Computed values

formula, space group, system, experiment, theory, average volume per atom [Å³/atom]
tetragonal AsBaPSn₂, No. 99, at 1.5 GPa, -, GGA-PBEsol, 31.8
tetragonal CoKO₄, No. 88, -, -, PET-OMat-S (machine-learned potential), 16.7
Pb2SnSe3, I4/mmm, at 1 GPa, -, GGA-PBEsol, 27.2
tetragonal ordered Ga₀.₂Al₀.₈, No. 139, -, -, MACE-MPA-0 (machine-learned potential), 16.7
monoclinic Fe₅Ni₂Pt₃, No. 10, -, -, DFT-LDA, 12.1
SiGe, P-6m2, -, -, PET-MAD-S 1.6 (machine-learned potential), 21.4
D023 Al₃Zr, No. 139, at 5 GPa, Al3Zr (I4/mmm) at ambient pressure: volume 17.28 Å³/atom (diffraction), PET-OMAD-S (machine-learned potential), 16.3
gamma-Nb4N3, I4/mmm, -, -, GGA-PBEsol, 11.6
MgZnO2, Pmn21, -1% uniaxial strain along [010], -, GGA-PBE, 12.2
tetragonal PtW, No. 123, -, -, GGA-PBEsol, 15.1
cubic MgO₈Rh₄Zn, No. 216, -, -, GGA-PBEsol, 11.1
trigonal GaInPSb, No. 156, at 1.5 GPa, -, GGA-PBEsol, 26.3
monoclinic GeO₆Si₂, No. 5, -1% biaxial strain in the (001) plane, -, PET-MAD-S 1.6 (machine-learned potential), 12.8
MoVTe2Se2, P3m1, +1.5% biaxial strain in the (0001) plane, -, rev-vdW-DF2, 23.1
cubic BaO₃Zr, -, -1% uniaxial strain along [111], unstrained BaO3Zr (Pm-3m): volume 14.73 Å³/atom (diffraction), RPBE, 15.5
orthorhombic Ag₂AuCuIn₁₂, No. 25, -1.6% biaxial strain in the (100) plane, -, GGA-PBEsol, 23.4
trigonal AgAlS₂, No. 156, +2% uniaxial strain along [1-100], unstrained AgAlS2 (P3m1): volume 18.14 Å³/atom (diffraction), r2SCAN meta-GGA, 18.5
monoclinic ordered Hf₀.₂₅Zr₀.₇₅Se₂, No. 12, -, -, r2SCAN meta-GGA, 26.1
monoclinic TaW₅, No. 10, -, -, DFT-LDA, 15.7
tetragonal ordered Ge₀.₂₅Si₀.₇₅, No. 115, -, -, GGA-PBEsol, 20.8
trigonal CSi, No. 156, +2.4% biaxial strain in the (10-10) plane, unstrained CSi (R3m): volume 10.33 Å³/atom (diffraction), GFN1-xTB (tight binding), 11.7
Mg5Cd3S8, P222, -, -, GGA-PBEsol, 23.3
cubic O₃SrTi, No. 221, +2% biaxial strain in the (001) plane, unstrained O3SrTi (Pm-3m): volume 11.85 Å³/atom (diffraction), rigid-ion Morse (force field), 12.3
hexagonal GaN, No. 187, -, GaN (P63mc): volume 11.52 Å³/atom (diffraction), DFT-LDA, 13.0